Formula, Space group, System, Functional, Remark, Result, experiment
Na2CrO4, Cmcm, -, HSE06 hybrid DFT, doubtful, calculated widest gap near the Fermi level 4.152 eV; calculated gap between filled and empty levels 4.152 eV, -
Li2CrO3, Cc, "(010) surface, slab thickness = 4.2 Å", DFT (PBE), -, surface energy 0.90 J/m², -
PbLa2O4, Cmcm, -, DFT (PBE), -, volume 18.3 Å³ per atom, -
GaAlSb2, R3m, "(11-20) surface, 4.4 Å film", HSE06@PBE, -, electron affinity 3.56 eV, -
HfTi4N5, I4/m, "(001) surface, slab thickness = 6.5 Å", r2SCAN meta-GGA, -, density of states within about 0.2 eV of the Fermi level 0.451 states/eV per atom, -
HfZrO4, P-4m2, -, vdW-DF-C09, -, calculated widest gap near the Fermi level 4.190 eV; calculated gap between filled and empty levels 4.190 eV, -
AgAl3, C2/m, "(100) surface, slab thickness = 14.3 Å", PBE+D3(BJ), -, work function 4.06 eV, -
W2MoS4Se2, P3m1, -, HSE06 hybrid DFT, -, calculated widest gap near the Fermi level 1.318 eV; calculated gap between filled and empty levels 1.318 eV, -
MgCd2SeTe2, P3m1, "(11-20) surface, 4.5 Å film", PBEsol+D3, -, ionization potential 5.70 eV, -
B2 RuAl, -, "(110) surface, slab thickness = 12.6 Å", r2SCAN meta-GGA, -, calculated band gap 0.00 eV, "bulk RuAl (Pm-3m): band gap 0 eV (metallic, no gap)"
Ti2HfCN2, P-3m1, -, optB88-vdW, -, density of states within about 0.4 eV of the Fermi level 0.317 states/eV per atom, -
SnSSe, P3m1, "sheet, 2 layers", PBE+D3(BJ), doubtful, ionization potential 6.36 eV, -